Calculated properties

dysprosium zirconium antimonide (DyZrSb) (I4/mmm); r2SCAN+rVV10 (remark: 4f moments left out; the magnetic order is undecided); largest atom-resolved magnetic moment: 0.04 μ_B; μ_0M_s: 0.02 T; magnitude of the spin polarization at the Fermi level: 6 %; energy gain of the FM state over the most stable alternative spin configuration: 0.0 meV per magnetic atom; vs experiment: ordered moment 4.6 μB (powder, for Dy, 2 K, neutron diffraction)
copper tin fluoride (CuSnF$_{6}$) (P$\bar{1}$); r2SCAN+U; largest atom-resolved magnetic moment: 0.84 μ_B; μ_0M_s: 0.00 T; energy gain of the FM state over the most stable alternative spin configuration: -1 meV per magnetic atom
Cr12O17S (C2); r2SCAN+U; largest atom-resolved magnetic moment: 2.42 μ_B; μ_0M_s: 0.00 T; energy gain of the FM state over the most stable alternative spin configuration: -42 meV per magnetic atom
Mn$_{2}$Ta Laves phase; r2SCAN+rVV10; largest atom-resolved magnetic moment: 2.66 μ_B; μ_0M_s: 0.00 T; magnitude of the spin polarization at the Fermi level: 0.00 %; energy gain of the FM state over the most stable alternative spin configuration: -76.6 meV per magnetic atom
Sc9Al3O2 (P-3m1); r2SCAN; largest atom-resolved magnetic moment: 0.24 μ_B; μ_0M_s: 0.17 T; magnitude of the spin polarization at the Fermi level: 13 %; energy gain of the FM state over the most stable alternative spin configuration: 6 meV per magnetic atom
Bi2MnTiO6 (P1); r2SCAN+U; largest atom-resolved magnetic moment: 4.00 μ_B; μ_0M_s: 0.00 T; energy gain of the FM state over the most stable alternative spin configuration: -2.1 meV per magnetic atom
barium titanium tantalum oxide (Ba$_{2}$TiTaO$_{6}$) (Fm$\bar{3}$m); r2SCAN (remark: the magnetic order is undecided); largest atom-resolved magnetic moment: 0.28 μ_B; μ_0M_s: 0.00 T; magnitude of the spin polarization at the Fermi level: 0.00 %; energy gain of the FM state over the most stable alternative spin configuration: -6 meV per magnetic atom
Na2Ni5CoO12 (P2/m); r2SCAN+U (remark: the magnetic order is undecided); largest atom-resolved magnetic moment: 0.92 μ_B; μ_0M_s: 0.05 T; energy gain of the FM state over the most stable alternative spin configuration: 0.0 meV per magnetic atom
scandium antimonide (Sc$_{2}$Sb) (P4/nmm); r2SCAN+rVV10 (remark: the magnetic order is undecided); largest atom-resolved magnetic moment: 0.31 μ_B; μ_0M_s: 0.07 T; magnitude of the spin polarization at the Fermi level: 11 %; energy gain of the FM state over the most stable alternative spin configuration: 2 meV per magnetic atom
HoTm intermetallic (P$\bar{6}$m2); r2SCAN (remark: 4f moments left out); largest atom-resolved magnetic moment: 0.34 μ_B; μ_0M_s: 0.22 T; magnitude of the spin polarization at the Fermi level: 1 %; energy gain of the FM state over the most stable alternative spin configuration: 6 meV per magnetic atom
MgNiO$_{7}$P$_{2}$ (P1); r2SCAN+U (remark: the magnetic order is undecided); largest atom-resolved magnetic moment: 1.74 μ_B
CrGe$_{2}$LiO$_{6}$ (R$\bar{3}$); r2SCAN+U; largest atom-resolved magnetic moment: 2.46 μ_B; μ_0M_s: 0.00 T; energy gain of the FM state over the most stable alternative spin configuration: -9 meV per magnetic atom; vs experiment: CrGe2LiO6 (monoclinic pyroxene, low-temperature, P21/c): ordered moment 2.33 μB (powder, for Cr, neutron diffraction)
lead vanadium oxide (PbVO$_{3}$) (Pnma); r2SCAN+U; largest atom-resolved magnetic moment: 0.73 μ_B; μ_0M_s: 0.14 T; energy gain of the FM state over the most stable alternative spin configuration: 1 meV per magnetic atom
vanadium iron silicide (VFeSi$_{4}$) (P6$_{2}$22); r2SCAN; largest atom-resolved magnetic moment: 1.31 μ_B; μ_0M_s: 0.16 T; magnitude of the spin polarization at the Fermi level: 100 %; energy gain of the FM state over the most stable alternative spin configuration: 18 meV per magnetic atom
molybdenum oxide trifluoride (Cm); r2SCAN+U+rVV10; largest atom-resolved magnetic moment: 0.95 μ_B; μ_0M_s: 0.00 T; energy gain of the FM state over the most stable alternative spin configuration: -26 meV per magnetic atom
Ba3HgCo2O6 (C2); r2SCAN+U; largest atom-resolved magnetic moment: 2.37 μ_B; μ_0M_s: 0.00 T; energy gain of the FM state over the most stable alternative spin configuration: -50.7 meV per magnetic atom